How well do first-principles methods describe Ce(IO3)3 (P21/c)?

Volume
- calculated, r2SCAN: 15.77 Å³/atom
- lab: 15.64 Å³/atom (290 K, diffraction)